First-principles data

Formula & Symmetry & Case & Functional & Remark & Result & lab value \\
\hline
intermetallic MgCu & No. 221 & - & r2SCAN & - & net magnetic moment 0.00 μB/atom & - \\
Pr3Ga5O12 & Ia-3d & - & r2SCAN & 4f moments left out & net magnetic moment 0.00 μB/atom & - \\
ScIr3B & Pm-3m & compare: mixture & PBEsol against the same mixture & - & energy in PBEsol above the mixture of its competing phases 93 meV per atom & - \\
CaRhP (calcium rhodium phosphide) & No. 62 & - & PBE & - & formation energy -0.96 eV/atom & - \\
TlAs4O6(N3) & No. 191 & - & r2SCAN & - & electronic permittivity 3.71 & - \\
MgNi2P2 (magnesium nickel phosphide) & No. 139 & - & phonons alone in PBEsol, at 300 K & - & mean free path of electrons at 300 K 7.9 nm & - \\
L12 YPd3 & Pm-3m & - & r2SCAN & - & resistivity at 300 K of a square wire 8 nm wide in r2SCAN 18.8 μΩ cm & - \\
Ca2RhH5 & I4mm & - & r²SCAN with independent particles and r²SCAN's gap, where absorption reaches 1 per μm & - & photon energy at which absorption reaches 1 per μm 0.89 eV & - \\
CsTe2 (cesium telluride) & No. 5 & - & r²SCAN+rVV10 & - & volume 47.4 Å³/atom & - \\
Y5In2As (yttrium indium arsenide) & No. 63 & - & r2SCAN & - & spin polarisation of the current, negative for the minority spin 0.0 %; lowest plasma frequency of any direction 0.77 eV; highest plasma frequency of any direction 1.61 eV; resistivity times mean free path 64.5 10⁻¹⁶ Ω m²; resistivity times mean free path, along the best axis 39.1 10⁻¹⁶ Ω m²; resistivity times mean free path, along the worst axis 125.5 10⁻¹⁶ Ω m² & - \\
Cs2AlBS4 & No. 70 & - & r²SCAN+rVV10 & - & formation energy -1.27 eV/atom & - \\
gamma′-V2O5 & - & - & r²SCAN+rVV10 & - & formation energy -2.48 eV/atom & V2O5 (Pmmn): formation enthalpy -1558 kJ/mol (298 K) \\
RbLiHfTe3 (rubidium lithium hafnium telluride) & No. 62 & - & r2SCAN & without LO-TO splitting & highest zone-center phonon frequency 360 cm-1 & - \\
LiBeBN2 & No. 25 & - & r2SCAN & - & net magnetic moment 0.00 μB/atom & - \\
CdI2-type NiTe2 & - & - & r2SCAN & - & resistivity at 300 K of a square wire 8 nm wide in r2SCAN 42.8 μΩ cm & - \\
La2ZnO2Te2 & No. 137 & temperature: 300 & Boltzmann equation in PET-MAD, on a structure that the potential relaxed and DFT didn't & - & mean lattice thermal conductivity at 300 K by the Boltzmann equation in a learned potential 4.39 W/(m K); lattice thermal conductivity in its best direction at 300 K by the Boltzmann equation in a learned potential 5.38 W/(m K); lattice thermal conductivity in its worst direction at 300 K by the Boltzmann equation in a learned potential 2.41 W/(m K); ratio of the best direction's lattice thermal conductivity to the worst's at 300 K by the Boltzmann equation in a learned potential 2.24; mean lattice thermal conductivity with one isotope of each element at 300 K by the Boltzmann equation in a learned potential 4.45 W/(m K); mean width of the phonons, as a share of their frequency, at 300 K by the Boltzmann equation in a learned potential 1.8 % & - \\
BaSn2O3 (barium tin oxide) & No. 166 & - & r2SCAN & - & mean electron effective mass 0.42 m_e & - \\
Sc3TlN (scandium thallium nitride) & No. 221 & - & r2SCAN & - & phonon-limited resistivity at 300 K 22.2 μΩ cm & - \\
cubic CdO2 & - & - & a calculation of effective masses (r²SCAN on HSE06's structure, without spin-orbit coupling) & - & hole mass in the lightest direction 1.24 mₑ; hole mass in the heaviest direction 1.24 mₑ; holes' distance to the next band at their edge 0.00 eV; electrons' least distance to the next band, among the states near their edge 1.42 eV; holes' least distance to the next band, among the states near their edge 0.00 eV & - \\
OsIrBeB2 (osmium iridium beryllium boride) & No. 129 & wavelength: 633, thickness: 10 & r2SCAN & - & least plasma energy over polarisations 0.31 eV; reflectance at 633 nm 41 %; plasmonic quality −ε1/ε2 at 633 nm 0.00; lightness L* 70; redness a* -1; yellowness b* 4 & - \\
Zn2NF & Pmc21 & - & the Wannier-Mott model (on r²SCAN's masses and permittivity) & - & radius of the exciton by the Wannier-Mott model 12.5 Å; binding energy of the exciton by the Wannier-Mott model 0.131 eV & - \\
intermetallic Ba2Zn & No. 139 & - & r²SCAN+rVV10 & - & volume 42.4 Å³/atom & - \\
ZnV2O6 (zinc vanadium oxide) & No. 2 & - & r2SCAN & - & volume 11.1 Å³/atom & ZnV2O6 (C2): volume 11.07 Å³/atom (diffraction) \\
Mg(SeCN)2 & C2/m & - & r²SCAN+rVV10 & without LO-TO splitting & highest zone-center phonon frequency 2184 cm-1 & - \\
CsZnPO4 & Pnma & - & r2SCAN & - & volume 16.9 Å³/atom & volume 16.92 Å³/atom (diffraction) \\
Ba7Hf6TiO21 & R-3 & - & r²SCAN, of the electrons alone, at long wavelengths & - & refractive index 2.128; birefringence 0.000 & - \\
LiZr2N3 (lithium zirconium nitride) & No. 63 & - & HSE06 & - & calculated least direct gap 1.36 eV & - \\
Hg3SnF6 (mercury tin fluoride) & No. 2 & - & r²SCAN+rVV10 with independent particles and HSE06's gap, where absorption reaches 1 per μm & by direct transitions alone, 0.55 eV above the indirect gap & photon energy at which absorption reaches 1 per μm 2.82 eV & - \\
CsTlSn2Te4 (cesium thallium tin telluride) & No. 23 & - & r²SCAN, of the electrons alone & - & refractive index 3.523; birefringence 1.032 & - \\
CBrCl3 & No. 160 & - & HSE06 & - & calculated least direct gap 4.41 eV & - \\
Na2Pb2O3 (sodium lead oxide) & No. 12 & - & r2SCAN & - & volume 21.6 Å³/atom & - \\
Li3HSe & No. 194 & - & the Bethe-Salpeter equation (on r²SCAN's bands) & - & binding energy of the lowest singlet exciton by the Bethe-Salpeter equation 0.232 eV; height of the first bright exciton above the lowest singlet 0.000 meV; separation of the lowest singlet from the first that isn't dark 0.000 meV; total oscillator strength of the first bright exciton 0.66 per nm³; best-polarised oscillator strength of the first bright exciton 2.0 per nm³ & - \\